formula, symmetry, case, functional, remark, result, experiment
IrNi₃B₂, C2/m, -, GGA-PBEsol, -, lowest optical phonon at the zone centre (negative if imaginary) 92.93 cm⁻¹, -
Mg₂HgZnSe₄, I-42m, "Cu on the Mg site, 1 in 8", r2SCAN meta-GGA, -, lattice constant a 5.926 Å; lattice constant c 11.71 Å; mean distance from the doped site to its 4 nearest neighbours 2.427 Å; change in volume per atom -1.372 %, -
Ba2Bi2O2Te3, C2/m, "neutral Te interstitial, 27-atom cell, from the pure elements", GGA-PBEsol, -, formation energy 2.09 eV, -
Ni₅Si, Pmmn, -, MACE-MPA-0 (machine-learned potential), without LO-TO splitting, highest zone-center phonon frequency 296 cm-1, -
(1 0 0)-oriented Cs₂MgCl₄ surface, I4/mmm, 10.1 Å film, DFT-LDA, -, surface energy 0.33 J/m2, -
In2GaAl2As5, Imm2, -, r2SCAN meta-GGA, -, calculated widest gap near the Fermi level 1.042 eV; calculated gap between filled and empty levels 1.042 eV, -
ZrSn₂O₆, P-31m, -, DFT-LDA, -, calculated widest gap near the Fermi level 3.184 eV; calculated gap between filled and empty levels 3.184 eV, -
BaSr3Pd, Cmc21, -, r2SCAN meta-GGA, doubtful: it includes the strain energy of another functional's geometry, formation energy -0.29 eV/atom, -
(0 1 0)-oriented PuNiC₂ surface, Amm2, 6.8 Å film, GGA-PBEsol, -, surface energy 2.33 J/m2, -
Cd₂Hg₂STe₃, Pmm2, "neutral missing Hg atom (next to 4 Te), 32-atom cell, from the pure elements", PBEsol+D3(BJ), doubtful: it includes the strain energy of another functional's geometry, formation energy 1.92 eV, -
HfNiSi₃, Cmmm, -, r2SCAN meta-GGA, -, lattice constant a 3.881 Å; lattice constant b 20.12 Å; lattice constant c 3.763 Å; density 7.266 g/cm³; mean distance to the nearest neighbour 2.314 Å; shortest distance between two atoms 2.147 Å, -
Ir8Cu, I4/mmm, "(100) surface, 8.1 Å film", r2SCAN meta-GGA, -, work function 4.86 eV, -
(11-20)-oriented Pt₂PdNi₃ surface, P3m1, 5.3 Å film, HSE06 hybrid DFT, -, work function 4.62 eV, -
RbK2OsO4, I-4m2, "(100) surface, 15.8 Å film", GGA-PBEsol, -, largest spin moment on one atom 0.518 μB, -
Ta₂Nb₃Ru₅, P2/m, "neutral missing Ta atom, 30-atom cell, from the pure elements", HSE06 hybrid DFT, doubtful: it includes the strain energy of another functional's geometry, formation energy 4.07 eV, -
(11-20)-oriented CdZn₂S₂Se surface, R3m, 9.8 Å film, r²SCAN+D4, -, electron affinity 3.73 eV, -
Zr₁₂In₂BiSb, Fm-3, -, PET-OMAD-S (machine-learned potential), -, formation energy -0.34 eV/atom, -
Heusler HfNi₂Sn, -, "Ti on the Hf site, 1 in 8", GGA-PBEsol, -, substitution energy 0.25 eV, -
ruthenium oxide, Pa-3, -, r2SCAN meta-GGA, -, lattice constant a 4.838 Å, a = 4.859 Å (time-of-flight neutron powder diffraction)
Zr₃Ni₈Al, Cm, "neutral missing Ni atom (site 1 of 4), 36-atom cell, from the pure elements", SevenNet-l3i5 (machine-learned potential), -, formation energy 1.46 eV, -
SnSi₂Ge₃, Pmm2, "neutral Ge-on-Sn antisite defect (site 1 of 2), 24-atom cell, from the pure elements", GGA-PBEsol, -, formation energy -0.25 eV, -
Li₂BeGeSe₄, I-4, -, HSE06 hybrid DFT, -, calculated band gap 2.93 eV, -
(1 1 0)-oriented Heusler Ni₂MnSn surface, Fm-3m, 8.4 Å film, GGA-PBEsol, -, work function 4.50 eV, -
A15 Ta₃Au, -, "Na on the Au site, 1 in 8", GGA-PBEsol, -, substitution energy 4.00 eV, -